{"compound": "Mo3WSe6S2", "space_group": "#8", "method": "rVV10", "calculated Eg [eV]": 0.8}
{"compound": "CoPdSi(100) slab", "space_group": "#129", "system": "film thickness 7.0 Å", "method": "HSE06", "calculated Eg [eV]": 0.0}
{"compound": "KCa2BiO5", "space_group": "#71", "method": "HSE06", "calculated Eg [eV]": 3.0}
{"compound": "Ba2InO3F(100) slab", "space_group": "#129", "system": "film thickness 10.4 Å", "expt.": "bulk Ba2InO3F (P4/nmm): band gap = 4.28 eV (powder, diffuse reflectance)", "method": "sX-LDA", "calculated Eg [eV]": 2.5}
{"compound": "HgBiAs", "space_group": "#160", "method": "r2SCAN", "calculated Eg [eV]": 0.0}
{"compound": "AuAsTe(001) slab", "space_group": "#12", "system": "film thickness 13.1 Å", "method": "HSE06", "remark": "doubtful", "calculated Eg [eV]": 0.3}
{"compound": "RhCu4Zn5(101) slab", "space_group": "#123", "system": "film thickness 11.6 Å", "method": "r2SCAN", "calculated Eg [eV]": 0.0}
{"compound": "Hf4MoWSi4", "space_group": "#83", "method": "PBEsol", "calculated Eg [eV]": 0.0}
{"compound": "BaV2CoO8", "space_group": "#147", "method": "HSE06", "remark": "doubtful: the run may have ended in a false, metastable or unconverged electronic or spin state", "calculated Eg [eV]": 2.3}
{"compound": "La4ZnAl2(10-11) slab", "space_group": "#166", "system": "film thickness 13.4 Å", "method": "rev-vdW-DF2", "calculated Eg [eV]": 0.0}
{"compound": "Sr8Ag", "space_group": "#139", "method": "TASK", "calculated Eg [eV]": 0.0}
{"compound": "VPt8", "space_group": "#139", "method": "HSE06", "calculated Eg [eV]": 0.0}
{"compound": "Ge4SeTeS2", "space_group": "#6", "method": "LDA", "calculated Eg [eV]": 0.0}
{"compound": "CdGa2GeO6", "space_group": "C2/c", "method": "PBEsol", "calculated Eg [eV]": 1.8}
{"compound": "MnAu3", "system": "(0001) slab, approximately 9 Å thick, with Pt on the outermost Au sites", "method": "r2SCAN", "calculated Eg [eV]": 0.0}
{"compound": "TiAu2Zn2(110) slab", "space_group": "#63", "system": "film thickness 8.2 Å", "method": "r2SCAN-L", "calculated Eg [eV]": 0.0}
{"compound": "CdSiP2", "space_group": "I-42d", "system": "(110) surface, 10.0 Å film", "expt.": "bulk CdSiP2 (chalcopyrite, I-42d): band gap = 2.34 eV (single crystal, 300 K, optical absorption edge)", "method": "HSE06", "calculated Eg [eV]": 1.7}
{"compound": "LaRhNiSnAs", "space_group": "P4/nmm", "system": "(101) surface, 11.9 Å film", "method": "optPBE-vdW", "calculated Eg [eV]": 0.0}
{"compound": "FeSbTe", "space_group": "#14", "method": "HSE06", "calculated Eg [eV]": 0.8}
{"compound": "TiTaNbMo6(110) slab", "space_group": "#42", "system": "film thickness 8.6 Å", "method": "HSE06", "calculated Eg [eV]": 0.0}
{"compound": "Hf2CrSi2", "space_group": "P4/mbm", "system": "(100) surface, 12.8 Å film", "method": "PBEsol", "calculated Eg [eV]": 0.0}
{"compound": "SrZnGa", "space_group": "#44", "method": "PBEsol", "calculated Eg [eV]": 0.0}
{"compound": "Cd5S4Te(100) slab", "space_group": "#119", "system": "film thickness 6.3 Å", "expt.": "CdS0.8Te0.2 (alloy): optical gap = 2.0 eV (film, direct allowed transition, Tauc plot)", "method": "HSE12", "calculated Eg [eV]": 2.2}
{"compound": "Sr3In4Ge2(110) slab", "space_group": "#12", "system": "film thickness 12.9 Å", "method": "r2SCAN", "calculated Eg [eV]": 0.0}